Computed values

formula, symmetry, theory, longitudinal speed of sound [km/s], transverse speed of sound [km/s], Debye temperature [K], experimental value
CsSCN, "Pnma, orthorhombic", rVV10, 2.87, 1.36, 149, "Debye temperature 132 K (from elastic constants, from room-temperature ultrasonic elastic constants)"
TiFe, "Pm-3m, cubic", revPBE, 6.91, 3.84, 536, "Debye temperature 529 K (CsCl type, Mossbauer lattice temperature from 78-295 K slope, bare Fe atom mass assumed, 57Fe Mossbauer recoil-free fraction)"
Ca2CuO3, "Immm, orthorhombic", r²SCAN+D4, 7.21, 4.10, 577, "Debye temperature 513 K (polycrystal, calorimetric, heat capacity fit)"
NaCl-type KBr, -, vdW-DF3-opt2, 3.20, 1.78, 172, "longitudinal speed of sound 3.08 km/s (298 K), transverse speed of sound 1.7 km/s (at 298 K), Debye temperature 174 K (calorimetric, limit T to 0 K)"
A15 Ti3Ir, "Pm-3n, cubic", PBEsol, 4.63, 1.16, 158, "Debye temperature 238 K (calorimetric, specific heat)"
alpha-Zr, -, r2SCAN, 4.81, 2.51, 291, "longitudinal speed of sound 4.698 km/s (polycrystal, ultrasonic interferometry), transverse speed of sound 2.25 km/s (polycrystal, 293 K), Debye temperature 290 K (hexagonal)"
Ni2NbSn, "Fm-3m, cubic", r2SCAN, 5.17, 2.23, 298, Debye temperature 208 K (Heusler)
La4Ni3O10, Cmce, LDA, 6.21, 3.14, 466, "La4Ni3O10 (trilayer Ruddlesden-Popper, monoclinic P21/a, P21/c): Debye temperature 450 K (single crystal, calorimetric, low-temperature heat capacity fit)"
LaIn3, Pm-3m, BLYP, 3.08, 1.65, 177, "Debye temperature 168.5 K (calorimetric, from lattice specific heat above 20 K)"
rutile CrO2, P42/mnm, PBE, 8.98, 4.94, 757, -
CdI2-type HfTe2, -, BEEF-vdW, 2.23, 1.40, 133, -
In, "I4/mmm, tetragonal", optB88-vdW, 2.45, 0.811, 89.3, "longitudinal speed of sound 2460 m/s, or 2.46 km/s (tetragonal, 293 K), transverse speed of sound 710 m/s, or 0.71 km/s (A6 (tetragonal)), Debye temperature 108 K"